Calculated properties

| compound | symmetry | case | theory | remark | result | expt. |
|---|---|---|---|---|---|---|
| Ta2O5 | Cmmm | - | DFT (PBE) | - | calculated band gap 2.29 eV | Ta2O5 (phase not stated): band gap 4.0 eV (n-type) |
| Al4PAs3 | Pmm2 | neutral P vacancy, 32-atom cell, from the pure elements | PET-OMat-S (machine-learned potential) | - | E_form 3.91 eV | - |
| Ti3SeS2 | Cm | (010) surface, 9.8 Å film | RPBE | - | electronic density of states near the Fermi level (within about 0.2 eV) 0.729 states/eV per atom | - |
| ZrTi3Mo4Si8 | C2 | neutral interstitial C (C_{i}), 32 atoms per supercell, pure elements as reference | DFT (PBEsol) | - | E_form 0.98 eV | - |
| NaCl-type CaSe (001) surface | - | film 11.9 angstroms in thickness | HSE06@PBE | - | electron affinity (EA) 2.04 eV | CaSe (Fm-3m): electron affinity 2.32 eV (temperature dependence of conductivity and thermionic emission) |
| W2Mo | - | slab model of the (001) surface, roughly 14 angstroms thick | r2SCAN meta-GGA | - | electronic density of states near the Fermi level (within about 0.2 eV) 0.735 states/eV per atom | - |
| ZrMoP (10-10) surface | P-62m | film 17.9 angstroms in thickness | DFT (PBEsol) | - | vacuum work function 3.79 eV | - |
| LuIn3 | Pm-3m | - | MACE-MPA-0 (machine-learned potential) | - | volume per atom 24.3 Å³/atom | volume 23.59 Å³/atom (diffraction) |
| CaCN2 | R-3m | Ga substitutional on C (Ga_{C}), sublattice concentration 1/8 | DFT (PBE) | - | calculated largest gap near E_F 3.104 eV; calculated E_gap (HOMO-LUMO) 0.000 eV | - |
| Cs2SnBr2I4 | I4/mmm | - | HSE06@PBE | - | calculated band gap 0.88 eV | Cs2SnBr2I4 (alloy, Fm-3m): band gap 1.4 eV (film, from diffuse reflectance spectra) |
| ZrSiTe | P4/nmm | neutral Si vacancy, 24-atom cell | DFT (PBEsol) | - | average outward relaxation of the first-neighbor shell around the defect 0.015 Å; max. displacement of host atoms 0.082 Å | - |
| TiSi | - | slab model of the (110) surface, roughly 7 angstroms thick | DFT (PBE) | - | vacuum work function 4.45 eV | - |
| alpha-CdSO4 | Pmn21 | (100) surface, 13.2 Å film | PBE+D3 | - | γ_surf 0.64 J m⁻² | - |
| Bi2As2Se3Te3 | Pm | - | PBE+D3(BJ) | - | heat of formation -0.15 eV/atom | - |
| Ga5AlAs6 | P3m1 | neutral Al-on-As antisite (Al_{As}) (site 5 of 6), 36 atoms per supercell, pure elements as reference | DFT (PBEsol) | doubtful | E_form 2.70 eV | - |
| Cu2Sb-type MnAlGe (100) surface | - | film 3.8 angstroms in thickness | DFT (PBEsol) | - | γ_surf 1.65 J m⁻² | - |
| rutile HfO2 | - | - | HSE06@PBE | - | calculated band gap 5.68 eV | HfO2 (amorphous): band gap 5.7 eV (electron energy loss spectroscopy) |
| vacancy-ordered double perovskite Rb2SnCl6 | Fm-3m | - | GW (G0W0@PBE) | - | calculated band gap 5.12 eV | optical gap 4.42 eV (powder, diffuse reflectance) |
| cubic perovskite LiBaH3 | - | - | r2SCAN meta-GGA | - | electron effective mass m* 0.41 m_0 | - |
| IrPtSi2 (100) surface | Pmn21 | film 7.1 angstroms in thickness | r2SCAN+rVV10 | - | electronic density of states near the Fermi level (within about 0.4 eV) 0.410 states/eV per atom | - |
| HfCo4Al8 | C2/m | neutral Co-on-Al antisite (Co_{Al}) (next to 6 Al and 4 Co), supercell of 26 atoms | DFT (PBEsol) | - | electronic density of states near the Fermi level (within about 0.4 eV) 0.722 states/eV per atom | - |
| ZrVCo2Si2 | Pmn21 | - | MACE-MPA-0 (machine-learned potential) | - | volume per atom 13.5 Å³/atom | - |
| SnGeO4 | P-421m | - | rigid-ion Morse (force field) | - | volume per atom 10.6 Å³/atom | - |
| Sc3InGa2N6 | Cm | neutral In-on-Sc antisite (site 2 of 3), 24-atom cell, from the pure elements | DFT (PBEsol) | - | E_form 4.72 eV | - |
| GeSi4C (11-20) surface | P3m1 | film 3.6 angstroms in thickness | r2SCAN meta-GGA | - | VBM depth below vacuum 5.13 eV | - |
| CuO (101) surface | P42/mmc | film 12.6 angstroms in thickness | DFT-LDA | - | vacuum work function 5.80 eV | CuO (C2/c): work function 5.34 eV (photoelectric threshold of semiconductor, surface possibly not fully clean) |
| 2H-VS2 | - | freestanding sheet, 1 layer thick | vdW-DF | - | magnetic moment 0.33 μ_B/atom | - |
| Mg4TeSe3 | R3m | neutral Se vacancy (site 1 of 3), under -3% of biaxial strain in the (0001) plane (on the ordered crystal's own axes), 32-atom cell | PBEsol+D3(BJ) | - | calculated largest gap near E_F 1.171 eV; calculated E_gap (HOMO-LUMO) 1.171 eV | - |
| MoCrSiGe (001) surface | P21 | film 4.8 angstroms in thickness | DFT (PBEsol) | - | calculated band gap 0.00 eV | - |
| HgGeSb2 | R3m | Sn substitutional on Sb (Sn_{Sb}) (next to 3 Ge and 1 Hg), sublattice concentration 1/14 | DFT (PBEsol) | - | electronic density of states near the Fermi level (within about 0.4 eV) 0.333 states/eV per atom | - |
| MoNiSi4 | C2/m | - | PET-OMat-S (machine-learned potential) | - | volume per atom 14.6 Å³/atom | - |
| 2H-GaSb (10-10) surface | - | film 14.9 angstroms in thickness | HSE06@PBE | - | VBM depth below vacuum 4.67 eV | GaSb (F-43m): ionisation energy 4.76 eV |